Calculations on monoclinic VMo3Te2S6 [Pm, No. 6] (+1.6% axial strain in the [100] direction) with LDA yield a volume of 18.8 A^3/atom.
With PET-MAD-S 1.6 (machine-learned potential), we obtain for CdHgTe2 [P3m1] a volume of 35.4 A^3/atom.
With PBE+D3(BJ), we obtain for monoclinic Hf5S6Se2Te2 [Cm, No. 8] (+1% axial strain in the [100] direction) a volume of 24.0 A^3/atom.
Calculations on Mn3AgN [P-4m2] (-0.5% biaxial strain in the (001) plane) with PBE yield a volume of 12.4 A^3/atom. Experiment gives unstrained Mn3AgN (Pm-3m) a volume of 12.99 Å³/atom (diffraction).
With LDA, we obtain for rhombohedral GeSi7 [R3m, No. 160] ((0001) plane strained biaxially by -4.5%) a volume of 18.7 A^3/atom.
Calculations on cubic CoGe with LAK yield a volume of 12.4 A^3/atom.
With PET-MAD-S 1.6 (machine-learned potential), we obtain for orthorhombic WTiO4 (tungsten titanium oxide) [Cmmm, No. 65] (+1% axial strain in the [001] direction) a volume of 10.8 A^3/atom.
With PBEsol, we obtain for orthorhombic InAlAsSb [Pmm2, No. 25] a volume of 28.5 A^3/atom.
Calculations on trigonal HgCd2S2Se [P3m1, No. 156] with PBEsol yield a volume of 26.2 A^3/atom.
Calculations on InGaN2 [Cm] (+0.5% uniaxial strain along [010]) with PBE yield a volume of 13.8 A^3/atom.
Calculations on monoclinic HfO2 with PBE yield a volume of 11.8 A^3/atom. Experiment gives HfO2 (P21/c) a volume of 11.53 Å³/atom (diffraction).
Calculations on SnSi2Ge3 [Cc] (-1.5% biaxial strain in the (001) plane) with GFN1-xTB (tight binding) yield a volume of 23.9 A^3/atom.
With EAM (force field), we obtain for monoclinic Ni3Al4 intermetallic [C2/m, No. 12] ((100) plane strained biaxially by -1.2%) a volume of 13.7 A^3/atom.
With PBEsol+D3, we obtain for tetragonal Cd2HgSeTe2 [I-4m2, No. 119] a volume of 31.9 A^3/atom.
With r2SCAN+rVV10, we obtain for rhombohedral PbSiAs2 [R3m, No. 160] a volume of 29.0 A^3/atom.
With MACE-MPA-0+D3(BJ) (machine-learned potential), we obtain for tetragonal MgLaScO4 (magnesium lanthanum scandium oxide) [I4mm, No. 107] a volume of 12.3 A^3/atom.